Simulation summary

| Crystal | Symmetry | System | Theory | Volume [Å³ per atom] | experiment |
|---|---|---|---|---|---|
| ZrBr2 | P63/mmc | - | HSE06+D3 | 23.4 | - |
| LiP3 | P3112 | - | r2SCAN+rVV10 | 19.7 | - |
| TaRh<sub>3</sub>Pt<sub>4</sub> | P4/mmm, No. 123 | nonmagnetic calculation | r2SCAN | 14.9 | - |
| NaW<sub>3</sub>Se<sub>3</sub> | P6<sub>3</sub>/m, No. 176 | - | r2SCAN+rVV10 | 20.9 | - |
| alpha-Sb<sub>2</sub>O<sub>3</sub> | - | - | r2SCAN | 18.0 | volume 17.10 Å³/atom (diffraction) |
| Zr<sub>3</sub>Ir<sub>3</sub>SiP<sub>2</sub> | P-62m, No. 189 | - | PBEsol | 15.3 | - |
| Ga(NH<sub>2</sub>)F<sub>2</sub> | Pnma, No. 62 | - | vdW-DF3-opt2 | 9.9 | - |
| Zr<sub>3</sub>Ge<sub>2</sub>N<sub>2</sub> | R-3m, No. 166 | - | r2SCAN | 15.1 | - |
| HfSe<sub>3</sub> | Pbcn, No. 60 | - | rev-vdW-DF2 | 24.2 | - |
| ScNbO<sub>4</sub> | I-4m2, No. 119 | - | r2SCAN | 13.2 | - |
| ordered Hf<sub>0.5</sub>Zr<sub>0.5</sub>O<sub>2</sub> | Pban, No. 50 | - | HSE06 | 11.1 | - |
| ZrPtAu | P-4m2, No. 115 | - | r2SCAN | 18.0 | - |
| Nb<sub>12</sub>As<sub>4</sub>O | I-42m, No. 121 | nonmagnetic calculation | r2SCAN | 16.6 | - |
| FeIr<sub>2</sub>Zn<sub>2</sub> | I4/mmm, No. 139 | - | r2SCAN | 13.5 | - |
| ordered Cd<sub>0.5</sub>Zn<sub>0.5</sub>SiN<sub>2</sub> | Pc, No. 7 | - | HSE06 | 11.1 | - |
| Nd<sub>7</sub>CO<sub>10</sub> | P-1, No. 2 | - | r2SCAN | 15.6 | - |
| In<sub>2</sub>Ti<sub>8</sub>N<sub>9</sub> | P-3m1, No. 164 | nonmagnetic calculation | r2SCAN | 11.1 | - |
| YScSiS | Cmcm, No. 63 | - | r2SCAN | 19.6 | - |
| LiSrYMg<sub>3</sub>N<sub>4</sub> | P3m1, No. 156 | - | r2SCAN | 13.2 | - |
| TiB | Immm | - | r2SCAN | 10.9 | TiB (Pnma): volume 10.67 Å³/atom (diffraction) |
| Ti<sub>3</sub>O<sub>5</sub> | C2/m, No. 12 | - | r2SCAN+U | 11.2 | volume 10.93 Å³/atom (diffraction) |
| half-Heusler MgNiSb | F-43m, No. 216 | - | r2SCAN | 18.3 | - |
| Y<sub>2</sub>Tc<sub>2</sub>O<sub>7</sub> | Fd-3m, No. 227 | - | r2SCAN | 12.1 | - |
| NaAgNi<sub>2</sub>V<sub>2</sub>O<sub>8</sub> | P2<sub>1</sub>/m, No. 11 | - | r2SCAN+rVV10 | 11.3 | - |
| Ni<sub>2</sub>Zn<sub>3</sub>Si | Fd-3m, No. 227 | - | r2SCAN | 12.4 | - |
| TaRuTe<sub>2</sub> | P2/c, No. 13 | - | r2SCAN | 25.5 | - |
| Li<sub>4</sub>TlBiO<sub>6</sub> | P2/c, No. 13 | - | r2SCAN | 10.8 | - |
| Mg2ZnO3 | P4/mmm | - | r2SCAN | 9.4 | - |
| Ta<sub>4</sub>Nb<sub>3</sub>Te<sub>14</sub> | Ama2, No. 40 | - | r2SCAN+rVV10 | 28.9 | - |
| Sc<sub>4</sub>Hf<sub>3</sub>O<sub>12</sub> | P1, No. 1 | - | r2SCAN | 11.5 | - |
| Tc<sub>6</sub>C<sub>2</sub>N | P-62m, No. 189 | - | r2SCAN | 11.2 | - |
| Zr<sub>12</sub>Sn<sub>2</sub>RuO<sub>28</sub>(AsO<sub>4</sub>) | I-42m, No. 121 | - | r2SCAN | 11.2 | - |